Calculated properties

## epsilon-molybdenum trioxide
rev-vdW-DF2 results
crystal density: 4.683 g cm⁻³
mean NN distance: 1.770 Å
lattice parameter along the a axis: 3.901 Å
b-axis length: 3.703 Å
length of lattice vector c: 7.263 Å
angle β between the conventional lattice vectors a and c: 103.4 degrees
lab value: a = 3.954, b = 3.687, c = 7.095 Å (on the paper's own axes); MoO3 (molybdite, orthorhombic, Pnma): density = 4.692 g/cm³ (294 K)

## rock-salt tin monosulfide (Fm-3m, cubic)
DFT-r2SCAN results
crystal density: 5.132 g cm⁻³
mean NN distance: 2.900 Å
lattice parameter along the a axis: 5.800 Å
S-site bond length averaged over the 6 nearest neighbours: 2.900 Å
lab value: a = 5.8 Å (NaCl type, 298 K); SnS (orthorhombic, Pnma): density = 5.22 g/cm³ (298 K)

## BiScO3 (P3m1)
DFT-PBEsol results
crystal density: 7.636 g cm⁻³
mean NN distance: 2.212 Å
lattice parameter along the a axis: 3.564 Å
Bi-site bond length averaged over the 6 nearest neighbours: 2.400 Å

## BaSnF₆ (barium hexafluorostannate) (R-3, rhombohedral)
DFT-PBEsol results
crystal density: 3.530 g cm⁻³
mean NN distance: 2.053 Å
lattice parameter along the a axis: 6.168 Å
length of lattice vector c: 15.85 Å
Ba-site bond length averaged over the 6 nearest neighbours: 2.579 Å

## GeNi₂Pd₂Si₃ (Pm, monoclinic)
DFT-PBE results
crystal density: 7.209 g cm⁻³
mean NN distance: 2.360 Å
lattice parameter along the a axis: 5.452 Å
b-axis length: 3.426 Å
length of lattice vector c: 6.007 Å
angle β between the conventional lattice vectors a and c: 90.31 degrees

## Li2BiAsCl12 (P-1)
DFT-PBE results
crystal density: 2.881 g cm⁻³
mean NN distance: 2.440 Å
lattice parameter along the a axis: 6.478 Å
b-axis length: 6.833 Å
length of lattice vector c: 11.25 Å
mean first-shell distance at the Cl site: 2.475 Å

## Hf8Mo4CN3 (P-3m1)
DFT-r2SCAN results
crystal density: 12.43 g cm⁻³
mean NN distance: 2.424 Å
lattice parameter along the a axis: 3.138 Å
length of lattice vector c: 29.23 Å
Hf-site bond length averaged over the 3 nearest neighbours: 2.259 Å

## NbSi₈W₃ (P2/m, monoclinic)
DFT-r2SCAN results
crystal density: 8.786 g cm⁻³
mean NN distance: 2.620 Å
lattice parameter along the a axis: 4.558 Å
b-axis length: 4.560 Å
length of lattice vector c: 7.902 Å
angle β between the conventional lattice vectors a and c: 90.06 degrees

## B2 YMg (Pm-3m)
DFT-PBEsol results
crystal density: 3.549 g cm⁻³
mean NN distance: 3.252 Å
lattice parameter along the a axis: 3.756 Å
Mg-site bond length averaged over the 8 nearest neighbours: 3.252 Å
lab value: a = 3.789 Å (diffraction)

## HfSiO₄ (hafnium silicate) (F-43m, cubic)
DFT-PBEsol results
crystal density: 3.259 g cm⁻³
mean NN distance: 1.677 Å
lattice parameter along the a axis: 8.200 Å
Hf-site bond length averaged over the 4 nearest neighbours: 1.923 Å
lab value: HfSiO4 (hafnon, I41/amd): density = 6.976 g/cm³ (X-ray)

## bcc vanadium
DFT-PBEsol results
crystal density: 6.534 g cm⁻³
mean NN distance: 2.562 Å
lattice parameter along the a axis: 2.958 Å
V-site bond length averaged over the 8 nearest neighbours: 2.562 Å
lab value: density = 6.1 g/cm³ (bcc), a = 3.039 Å (bcc, 298 K)

## galena (lead sulfide), biaxially strained by -1% in the (001) plane
DFT-PBE results
crystal density: 7.455 g cm⁻³
mean NN distance: 2.974 Å
shortest S–X distance (X in the first shell): 2.974 Å
largest S–ligand distance in the first coordination shell: 3.012 Å
relative change in the (001) interplanar spacing: 0.267 %
lab value: unstrained PbS (cubic, Fm-3m): density = 7500 kg/m³ (299 K)